DFT results

crystal; space group; system; method; remark; result; experiment
C22H19NOSe; No. 1; at 2 GPa; HSE06+D3(BJ); doubtful: the cell isn't fully relaxed; theoretical direct band gap 3.063 eV; -
In1 Mg5 Ni1; No. 123; -; GAM; without LO-TO splitting; highest-frequency Γ mode without LO–TO splitting 296 cm-1; -
chalcopyrite MgSiAs2; I-42d; -4.5% biaxial strain in the (100) plane; PBEsol; -; cell volume per atom 22.3 Å^3/atom; -
F8 Hf1 Sn2; No. 12; -0.75% biaxial strain in the (001) plane; rev-vdW-DF2; -; "distance from hafnium to the furthest atom in its first coordination sphere 2.010 Å; out-of-plane strain ε_⊥ for the (001) orientation 1.169 %"; -
Mo1 P2; No. 36; -0.75% uniaxial strain along [100]; HSE06; -; theoretical energy gap 0.00 eV; unstrained Mo1 P2 (orthorhombic Cmc21): band gap 0 eV (metallic, no gap)
CO2-III; Cmce; +0.75% biaxial strain in the (010) plane; r2SCAN+D4; -; cell volume per atom 14.1 Å^3/atom; unstrained CO2 (Pa-3): volume 14.82 Å³/atom (150 K, diffraction)
gray As; No. 166; -2% uniaxial strain along [1-100]; vdW-DF3-opt2; -; "strain-induced change in total energy 2.517 meV atom⁻¹; applied uniaxial stress (σ > 0 for tension) -1.845 GPa"; -
As1 Ba2 Ge2 P3; No. 5; +1.6% uniaxial strain along [001]; M11; -; theoretical direct band gap 5.082 eV; -
Ba1 La2 Nb2 O9; No. 139; -; HSE06; -; cell volume per atom 14.1 Å^3/atom; -
Br1 F1 Pb1; No. 63; started as P21/m; PET-MAD-S 1.6 (machine-learned potential); doubtful: it includes the strain energy of another functional's geometry; E_form -1.88 eV per atom; -
Br2 Cl2 Cs2 Mg1; No. 139; -; r2SCAN; -; cell volume per atom 33.7 Å^3/atom; -
VNbO4; P-4m2; -; PET-OMat-S (machine-learned potential); -; cell volume per atom 10.5 Å^3/atom; -
Ir3 Pb2 Sc2; No. 160; on the lattice of Sc2Ir3Sn2; r2SCAN; -; theoretical energy gap 0.00 eV; -
F1 Lu1 S1; No. 166; +2.25% shear strain between [0001] and [11-20]; r2SCAN; -; "hole effective mass (harmonic mean over directions) 0.551 m_0; strain-induced change in total energy 0.884 meV atom⁻¹; shear component of the stress tensor 0.687 GPa"; -
Mn2 Pd3 Pt3; No. 1; -; MS-PBEl; doubtful: it includes the strain energy of another functional's geometry; E_form -0.26 eV per atom; -
Bi1 Ni4 Sb1 Sn2; No. 139; -; PET-OMat-S (machine-learned potential); -; E_form 0.10 eV per atom; -
B1 C1 Co2 In2 Rh4; No. 139; -; PET-OMat-S (machine-learned potential); -; cell volume per atom 13.2 Å^3/atom; -
Cu2ZnSnS2Se2; Fmm2; -; CAM-B3LYP; -; theoretical direct band gap 3.527 eV; -
Fe1 Pd1 S2; No. 187; at 8 GPa; LDA; doubtful; "mean Fermi velocity ⟨v_F⟩ 2.908 10⁵ m/s; largest atomic spin magnetic moment 0.000 μ_B"; -
A15 Nb3Ir; -; -1% uniaxial strain along [111]; r2SCAN; -; "lattice constant a 5.142 Å; density 11.51 g/cm³; average nearest-neighbor distance ⟨d_NN⟩ 2.644 Å; shortest bond length from Ir to its first coordination sphere 2.863 Å; distance from iridium to the furthest atom in its first coordination sphere 2.886 Å; mean transverse normal strain 0.339 %"; "unstrained Nb3Ir (A15, Pm-3n): a = 5.135 Å; unstrained Nb3Ir (Pm-3n): density 11.52 g/cm³"
Cd5 S6 Se1 Zn2; No. 160; -3% uniaxial strain along [0001]; r2SCAN; -; electron effective mass 0.16 m_0; -
β-Mn2V2O7; -; -0.8% biaxial strain in the (001) plane; PBEsol+DMFT; -; theoretical energy gap 2.65 eV; unstrained Mn2V2O7 (beta, monoclinic thortveitite-like, C2/m): band gap 1.75 eV (powder, UV-vis diffuse reflectance)
C4H5BrClN3; P-1; -; rev-vdW-DF2; -; E_form -0.19 eV per atom; -
Co1 Pd6; No. 12; -; r2SCAN; -; "DOS near E_F (about ±0.2 eV) 0.975 states/eV per atom; spin polarization near E_F -58.65 %; largest atomic spin magnetic moment 2.366 μ_B"; -